Computed values

BaLa2S4 (Fd-3m, #227)
functional: HSE
computed energy gap: 3.39 eV

CuAl2AsSe2 (I-4m2, #119)
functional: LDA
electron effective mass: 0.16 mₑ

Au2Hg2Sc2TeS5 (P1, #1)
functional: WC
remark: doubtful: it includes the strain energy of another functional's geometry
formation energy from the elements: -0.67 eV atom⁻¹

cubic perovskite KTaO3, [111] axis strained uniaxially by -1%
functional: PET-OMAD-S (machine-learned potential)
remark: without LO-TO splitting
ω_max(Γ): 535 1/cm
measured: unstrained KTaO3 (cubic perovskite, Pm-3m): highest zone-centre phonon = 838 cm⁻¹ (295 K, infrared reflectance)

GaAlSb2S6 (R3m, #160)
functional: r²SCAN+D3(BJ)
D_calc: 4.148 g/cm3
mean nearest-neighbour (NN) spacing: 2.524 angstrom
lattice constant a: 3.683 angstrom
unit-cell parameter c: 54.46 angstrom
⟨d⟩ from the Ga site to its 6 NNs: 2.531 angstrom

Zr3InC (Pm-3m, #221)
functional: GGA-PBEsol
free-carrier plasma energy averaged over all directions: 3.215 eV
directionally averaged resistivity–mean free path product: 18.56 10⁻¹⁶ Ω m²
Poisson's ratio from the Hill-averaged bulk and shear moduli: 0.260
polycrystalline longitudinal sound velocity: 5.938 km/s
polycrystalline transverse sound velocity: 3.382 km/s
θ_D from elastic constants: 422.8 K

ordered HfGa0.5Al1.5 (R-3m, #166)
functional: TM
DOS near E_F (about ±0.2 eV): 0.339 states/eV per atom

CsIrS2 (P-3m1, #164)
functional: HSE
computed min. direct gap: 2.576 eV
hole effective mass (harmonic mean over directions): 0.902 mₑ

HfAl5 (Cmmm, #65), [001] axis strained uniaxially by -1%
functional: vdW-DF-cx
DOS near E_F (about ±0.2 eV): 0.518 states/eV per atom
strain energy E_s: 0.652 meV per atom
uniaxial stress (tension positive): -1.389 GPa

ordered ZnS0.5Se0.5 (P-4m2, #115)
functional: HSE
computed energy gap: 2.68 eV

RaSrBr4 (R-3m)
functional: HSE06+BSE
BSE refractive index at 589 nm: 1.961

GaN (P42/mnm), at 4 GPa
functional: r²SCAN
average volume per atom: 11.7 A^3/atom
measured: GaN (P63mc) at ambient pressure: volume = 11.52 Å³/atom (diffraction)

Sc2ZnO4 (R3m, #160)
functional: AM05+U
mean clamped-ion dielectric constant: 4.394
static refractive index n(0) averaged over directions: 2.096
Δn (n_e − n_o): -0.053

ordered GaAs0.5Sb0.5 (P-4m2, #115), biaxially strained by +0.75% in the (001) plane
functional: r²SCAN
average volume per atom: 25.9 A^3/atom

Ti4MoWAl6 (C2/m, #12), [010] axis strained uniaxially by +0.8%
functional: GGA-PBEsol
min. optical phonon freq. at Γ (imag. as negative): 122.0 1/cm

CdSnGeO5 (C2/c)
functional: HSE
computed energy gap: 3.50 eV

SrAgPtSi2 (I-4m2, #119)
functional: GGA-PBEsol
compression modulus: 105 GPa

BaRh2Sn (R-3m, #166)
functional: MACE-MPA-0 (machine-learned potential)
formation energy from the elements: -0.45 eV atom⁻¹

L21 MnCo2Si, (110) in-plane biaxial strain of +4.5%, no out-of-plane cell relaxation
functional: r²SCAN
computed energy gap: 0.00 eV
measured: unstrained MnCo2Si (full-Heusler, Fm-3m): band gap = 0 eV (metallic, no gap)

Na2CdO2 (I4/mmm, #139)
functional: r²SCAN
D_calc: 4.153 g/cm3
mean nearest-neighbour (NN) spacing: 2.116 angstrom
lattice constant a: 3.370 angstrom
unit-cell parameter c: 13.41 angstrom
⟨d⟩ from the Na site to its 5 NNs: 2.400 angstrom

NbPdAl (P63/mmc, #194)
functional: GGA-PBEsol
compression modulus: 176 GPa

Y2PtGe (Amm2, #38)
functional: HSE
DOS near E_F (about ±0.2 eV): 0.372 states/eV per atom
average band velocity magnitude at E_F: 4.791 10⁵ m/s

Ni4Mg3In5 (P-43m, #215), at the lattice parameters of Pt4Mg3In5
functional: r²SCAN
min. optical phonon freq. at Γ (imag. as negative): 67.98 1/cm

Ti3Pt3Pb2Si (P3m1)
functional: HSE
computed energy gap: 1.07 eV